{"formula": "Sn3SiO8", "sg": "Pmm2, No. 25", "xc": "PBEsol", "ρ [g cm⁻³]": 6.401, "mean nearest-neighbor separation [Å]": 1.923, "a [Å]": 6.544, "unit-cell parameter b [Å]": 6.586, "lattice parameter c [Å]": 6.166}
{"formula": "CSi2O6", "sg": "C222", "xc": "SCAN", "remark": "doubtful: it includes the strain energy of another functional's geometry", "ΔHf [eV per atom]": -2.31}
{"formula": "Ag", "xc": "PBEsol", "cell volume per atom [Å3/atom]": 16.6, "lab value": "volume 17.05 Å³/atom (293 K, diffraction)"}
{"formula": "CuZn5O6", "sg": "P31m", "xc": "MACE-MPA-0 (machine-learned potential)", "cell volume per atom [Å3/atom]": 12.4}
{"formula": "KSbV2O8", "sg": "R-3, No. 148", "case": "at the lattice parameters of KSbP2O8", "xc": "PBE", "mean nearest-neighbor separation [Å]": 1.833, "⟨d⟩ from the V site to its 4 NNs [Å]": 1.722}
{"formula": "Mn10Ge3Si3", "sg": "P-62m, No. 189", "xc": "PBE", "a [Å]": 7.018, "lattice parameter c [Å]": 4.885}
{"formula": "MoWGe2Si2", "sg": "Cmmm, No. 65", "case": "sheared by +0.75% between the [100] and [010] axes", "xc": "PBE", "electronic DOS in a window of about ±0.2 eV centered on the Fermi energy [states/eV per atom]": 0.164, "E(ε) − E(0) [meV/atom]": 0.441, "shear component of the stress tensor [GPa]": 1.274}
{"formula": "TiO2", "sg": "Fd-3m", "xc": "revPBE", "calculated energy gap [eV]": 3.40, "lab value": "TiO2 (phase not stated): band gap 3.0 eV (bulk)"}
{"formula": "Ga3In4N6As", "sg": "R3m, No. 160", "xc": "PBEsol", "ρ [g cm⁻³]": 6.479, "mean nearest-neighbor separation [Å]": 2.070, "a [Å]": 3.314, "lattice parameter c [Å]": 66.90, "⟨d⟩ from the N site to its 4 NNs [Å]": 2.062}
{"formula": "MgAu2", "sg": "I4/mmm, No. 139", "xc": "LAK", "ΔHf [eV per atom]": -0.42}
{"formula": "Sn3HfS7Se", "sg": "Pm, No. 6", "xc": "LDA", "calculated energy gap [eV]": 0.00}
{"formula": "Bi2CuAgLi4", "sg": "R3m, No. 160", "xc": "LDA", "electronic DOS in a window of about ±0.2 eV centered on the Fermi energy [states/eV per atom]": 0.057}
{"formula": "MoSeTe", "sg": "P-3m1", "xc": "vdW-DF-cx", "calculated energy gap [eV]": 0.43}
{"formula": "Y3Sc3GaN7", "sg": "R3m", "xc": "PET-OMat-S (machine-learned potential)", "lowest ω_opt(Γ) (< 0 if imaginary) [cm⁻¹]": 59.27}
{"formula": "C54 TiSi2", "sg": "Fddd", "xc": "PBEsol", "electronic DOS in a window of about ±0.2 eV centered on the Fermi energy [states/eV per atom]": 0.363, "direction-averaged Drude plasma frequency [eV]": 5.138, "ρ0λ averaged over transport directions [10⁻¹⁶ Ω m²]": 12.25, "lab value": "plasma energy 4.2 eV (optical)"}
{"formula": "Ta3NbCo8", "sg": "R3m", "case": "spins ferromagnetic", "xc": "PBEsol", "cell volume per atom [Å3/atom]": 12.2}